Task: estimate the DFT (PBEsol) result for Hf3ZrN2S2 (space group P3m1).
Answer: atomic volume 14.1 A^3/atom

Q: What does DFT (PBEsol) give for YScV2O8 (space group I-4) (+0.75% equibiaxial strain in (001))?
A: The atomic volume is 11.0 A^3/atom.

Task: estimate the r²SCAN+D3(BJ) result for LiVF6 (space group C2/m).
Answer: atomic volume 12.3 A^3/atom

Q: What does DFT (LDA) give for MgCdZn5O7 (space group R3m)?
A: The atomic volume is 11.9 A^3/atom.

Task: estimate the HISS result for AlB2-type YSi2 (uniaxial strain ε = +1.2% along [1-100]).
Answer: atomic volume 18.7 A^3/atom
In the lab, unstrained YSi2 (P6/mmm) shows a volume of 17.53 Å³/atom (diffraction).

Task: estimate the SevenNet-l3i5 (machine-learned potential) result for Sc2AlN3 (space group Immm).
Answer: atomic volume 10.6 A^3/atom

Q: What does TPSS give for ZrGeO4 (space group Cmmm) (-1.5% equibiaxial strain in (010))?
A: The atomic volume is 11.1 A^3/atom.
Experiment gives unstrained ZrGeO4 (I41/a) a volume of 10.41 Å³/atom (diffraction).

Task: estimate the SOGGA result for ordered Hg0.75Zn0.25Se0.25Te0.75 (space group Pmm2).
Answer: atomic volume 31.0 A^3/atom

Q: What does HSE06+D3(BJ) give for 3R-NbS2 (space group R3m)?
A: The atomic volume is 18.1 A^3/atom.

Q: What does DFT (PBEsol) give for ordered In0.5Al0.5Se (space group C2/c)?
A: The atomic volume is 25.2 A^3/atom.

Task: estimate the DFT (r2SCAN) result for PdPt7Ge2 (space group Cm).
Answer: atomic volume 16.1 A^3/atom

Task: estimate the EAM (force field) result for CoNi3 (space group R-3m) (+2.4% equibiaxial strain in (0001)).
Answer: atomic volume 11.5 A^3/atom

Task: estimate the MS-PBEl result for YCoAl2 (space group Cmcm) (uniaxial strain ε = +1.5% along [100]).
Answer: atomic volume 17.8 A^3/atom

Q: What does DFT (PBEsol) give for ordered Al1.5Ga0.5SiO5 (space group Pnn2)?
A: The atomic volume is 11.0 A^3/atom.

Q: What does hybrid DFT (HSE06) give for NbW5Mo2 (space group I4/mmm)?
A: The atomic volume is 15.9 A^3/atom.

Task: estimate the DFT (PBEsol) result for Ba2SrAs2O8 (space group R-3m).
Answer: atomic volume 15.0 A^3/atom